Computed values

With DFT-PBEsol, we obtain for Sr<sub>2</sub>Au<sub>3</sub>Ag<sub>4</sub> (space group No. 69) (uniaxial strain ∥ [001]: +1.5%) a volume of 21 A^3/atom.
Calculations on Ni<sub>2</sub>AgCu<sub>5</sub> (space group No. 25) with DFT-PBEsol yield a volume of 12 A^3/atom.
Calculations on Mg<sub>5</sub>S<sub>4</sub>Te (space group No. 82) with MACE-MPA-0 (machine-learned potential) yield a volume of 25 A^3/atom.
Calculations on CaCu<sub>4</sub>In (space group No. 216) (biaxial ε<sub>∥</sub> = +3%, (110) plane) with PET-OMat-S (machine-learned potential) yield a volume of 16 A^3/atom.
With EAM (force field), we obtain for L12 PdCu3 (space group Pm-3m) (-1% uniaxial strain along [001]) a volume of 13 A^3/atom. Measurements on unstrained PdCu3 (Pm-3m) find a volume of 12.56 Å³/atom (diffraction).
Calculations on Al3GaBP5 (space group Cm) with DFT-HSE06 yield a volume of 18 A^3/atom.
With PET-MAD-S 1.6 (machine-learned potential), we obtain for TiRh (space group P4/mmm) (+1.5% uniaxial strain along [001]) a volume of 15 A^3/atom. As measured, unstrained TiRh (P4/mmm) has a volume of 14.60 Å³/atom (diffraction).
Calculations on RuCu3Al3 (space group R3m) (+1% uniaxial strain along [11-20]) with PET-MAD-S 1.6 (machine-learned potential) yield a volume of 14 A^3/atom.
Calculations on ZnGaAlS4 (space group I-4) (at 1 GPa) with CHGNet 0.3.0 (machine-learned potential) yield a volume of 21 A^3/atom.
Calculations on Bi2RuFeO6 (space group P4/mmm) (at 20 GPa) with DFT-PBEsol (remark: doubtful) yield a volume of 11 A^3/atom.
With HSE12s, we obtain for Ti4NbW3Cu4 (space group P-1) (at 2.5 GPa) a volume of 15 A^3/atom.
With WC, we obtain for BaNa<sub>6</sub>P (space group No. 166) a volume of 38 A^3/atom.